- LaCuW2O8 [P-1]: r²SCAN, at 300 K with vibrations vibrationally corrected r²SCAN volume at room temperature 13.71 Å^3/atom; vs experiment: volume 13.50 Å³/atom (diffraction)
- Cs2BiSb [P212121]: HSE calculated band gap E_g 0.95 eV
- MgTiAs₂O₆ [No. 156]: r²SCAN, of the electrons alone, at long wavelengths linear birefringence 0.255, index of refraction (n) 2.086
- GeS [No. 166]: r²SCAN+D4 with independent particles and HSE06's gap, where absorption reaches 1 per μm (remark: by direct transitions alone, 0.59 eV above the indirect gap) absorption onset (α = 1 μm⁻¹) 1.06 eV
- NbWTc2 [Fm-3m], (111) surface: r²SCAN surface energy γ 2.95 J/m2
- In₂GeS [No. 33]: HSE calculated E_g^dir 0.71 eV, calculated density 4.98 g/cm^3, energy above the lowest-energy combination of other phases 41 meV atom⁻¹
- TlPb6BiNiSi6O21 [R3c]: r²SCAN calculated band gap E_g 2.37 eV
- Cd₂ZnAlSi₂As₅S [No. 1]: r²SCAN formation energy from the elements -0.38 eV per atom
- Zn3MnO4 [P-43m]: r²SCAN+U formation energy from the elements -1.75 eV per atom
- Ag₂ZnSiO₄ [No. 82], temperature: 800, phases: crystal: r²SCAN crystal volume V at T = 800 K from ab initio MD 13.21 Å^3/atom
- LiMg [No. 227]: r²SCAN cell volume per atom 21.1 Å^3/atom
- Pt₂Au₄In [No. 139]: G0W0@r²SCAN hot-electron lifetime at 2 eV (G0W0) 16.7 fs, G0W0 electron inelastic scattering length at 2 eV 21.1 nm, G0W0 electron inelastic scattering length at 5 eV 3.9 nm, quasihole lifetime at 2 eV from one-shot GW 11.8 fs, hot-hole inelastic mean free path λ_h at 2 eV from one-shot GW 2.7 nm
- Ba₂SrOs₃Ir₃B₆ [No. 119]: Meep, on r²SCAN WGP ER (λ = 248 nm) 55.2 dB, WGP transmission T (λ = 248 nm) 41 %
- Ca₆BiSbN₂ [No. 225]: r²SCAN+rVV10 cell volume per atom 22.8 Å^3/atom
- (013)-oriented TiTa₅W₅B₂ surface [No. 38]: r²SCAN surface energy γ 3.54 J/m2
- YTa6O12 [Imm2]: r²SCAN, from the optical spectrum Drude plasma energy ħω_p 2.02 eV